DFT results

When a Sr2SbBr(11-20) slab in No. 166 (9.5 Å film) is calculated with DFT-HSE06, the ionization energy is 4.05 eV. When a Sc3As2S(010) slab in No. 71 (10.7 Å film) is calculated with PET-MAD-S 1.6 (machine-learned potential), the surface energy is 0.72 J/m². When Sb2SeTe2 in No. 10 is calculated with DFT (LDA) (remark: doubtful: the gap is so narrow that the bands may be crossed or inverted), the calculated smallest direct gap is 0.116 eV. As measured, Sb2SeTe2 (alloy, R-3m) has a band gap of 0.38 eV (4.2 K, infrared transmission). When the As_Mn^{×} defect in MnRhAs in No. 186 (36-atom cell, from the pure elements) is calculated with DFT-PBEsol, the formation energy is 0.95 eV. When the (100) surface of Sr2As in I4/mmm (9.5 Å film) is calculated with BEEF-vdW (remark: doubtful: it includes the strain energy of another functional's geometry), the surface energy is 0.39 J/m². We ran DFT-r2SCAN on Mn substituting for Ru in YRu2Ga2B in P4/mmm (1 in 8) and found that its substitution energy is 1.17 eV. We ran DFT-r2SCAN on a Eu2RuH6(110) slab in No. 225 (10.4 Å film) (remark: doubtful: it includes the strain energy of another functional's geometry) and found that its surface energy is 0.82 J/m². When the Si_Ge defect in Sr2NiGe in No. 160 (1 in 7) is calculated with DFT-HSE06, the density of states within about 0.4 eV of the Fermi level is 0.612 states/eV per atom. When the (001) face of neptunium (Np) in No. 62 (3.5 Å film) is calculated with DFT-r2SCAN, the surface energy is 2.44 J/m². When Hf6Re2WPt3 in No. 65 is calculated with HSEsol, the density of states within about 0.4 eV of the Fermi level is 0.357 states/eV per atom and the energy of mixing from Hf2RePt and Hf2WPt in the P4/mmm structure is -1.909 meV/atom. When Ti2CrCN2 in No. 71 is calculated with MACE-MPA-0 (machine-learned potential), the formation energy is -1.13 eV per atom. We ran DFT (LDA) on Mg2InCr3S8 in R-3m (remark: not the ground state) and found that its largest spin moment on one atom is 3.244 μB. When the W_Si defect in SiN2 in No. 205 (1 in 16) is calculated with DFT (LDA), the net spin moment of the cell is 2 μB and the largest spin moment on one atom is 1.377 μB. We ran BLYP on a (001) film of Sc5Bi4Se (about 15 Å thick (on the ordered crystal's own axes), with Sb for the outermost Bi) and found that its work function is 3.57 eV. We ran DFT-PBEsol on a (110) film of V5Cr3 (about 8 Å thick, with Ti for the outermost Cr) and found that its work function is 4.68 eV. We ran r2SCAN+SOC on a Nb4WGe3(100) slab in No. 140 (10.0 Å film) (remark: doubtful: it includes the strain energy of another functional's geometry) and found that its surface energy is 2.47 J/m². When Hf6CO2 in P-31m is calculated with LAK (remark: doubtful: it includes the strain energy of another functional's geometry), the formation energy is -1.45 eV per atom. When a (10-10) film of CaAg2In (about 8 Å thick (on the ordered crystal's own axes)) is calculated with DFT-HSE06, the density of states within about 0.2 eV of the Fermi level is 0.480 states/eV per atom. We ran DFT (LDA) on a (110)-cut slab of MgRu2Al3 (about 9 Å thick (on the ordered crystal's own axes)) and found that its work function is 4.61 eV. We ran HSE12s on Fe substituting for Ru in Sr3Ru2O7 in Ccce (1 in 8) and found that its net spin moment of the cell is 20 μB and its largest spin moment on one atom is 4.219 μB. We ran DFT-r2SCAN on the (11-20) surface of FrLuS2 in P63/mmc (4.0 Å film) and found that its ionization energy is 5.14 eV. When BiInNi2O6 in No. 146 is calculated with DFT-PBEsol, the density of states within about 0.4 eV of the Fermi level is 0.453 states/eV per atom. We ran DFT-HSE06 on the Al_As defect (site 2 of 3) in Sr2MgCu3As4 in No. 115 (1 in 16) and found that its density of states within about 0.4 eV of the Fermi level is 0.138 states/eV per atom. We ran DFT-PBEsol on a (100) film of ScAuAg (about 9 Å thick, with Pd for the outermost Ag) and found that its work function is 3.94 eV. We ran DFT-PBEsol on the Mn_Mg defect in spinel Mg2VO4 (1 in 8) and found that its lattice constant a is 8.338 Å, its mean distance from the doped site to its 6 nearest neighbours is 2.064 Å and its change in volume per atom is 0.366 %. We ran DFT-PBEsol on Cu4AlGa2BS8 in C2 (remark: doubtful: it relaxed to a cell whose proportions differ from the given one's by over 8%) and found that its hole mass (harmonic mean over directions) is 0.731 m_e and its energy of mixing from Cu2AlGaS4 and Cu2GaBS4 in the I-4 structure is 17.32 meV/atom. When Hf4SnC2Se in No. 187 is calculated with HSE12s, the density of states within about 0.4 eV of the Fermi level is 0.255 states/eV per atom. We ran DFT-PBEsol on a neutral Pt vacancy (4-fold site) in Y2Pt3AlSi4 in P-4m2 (30-atom cell) and found that its density of states within about 0.4 eV of the Fermi level is 0.309 states/eV per atom. When the Li_Al defect in L21 NbRu2Al (1 in 8) is calculated with BEEF-vdW, the density of states within about 0.4 eV of the Fermi level is 0.376 states/eV per atom. We ran DFT (LDA) on a MgNiO3(0001) slab in No. 148 (4.5 Å film) and found that its electron affinity is 3.23 eV. When PtSbSe in No. 31 is calculated with DFT-PBEsol (remark: without LO-TO splitting), the highest zone-center phonon is 210 cm⁻¹. When the Zn_Cu defect in Ba2Pd6CuP in No. 166 (1 in 4) is calculated with HISS, the density of states within about 0.4 eV of the Fermi level is 0.309 states/eV per atom.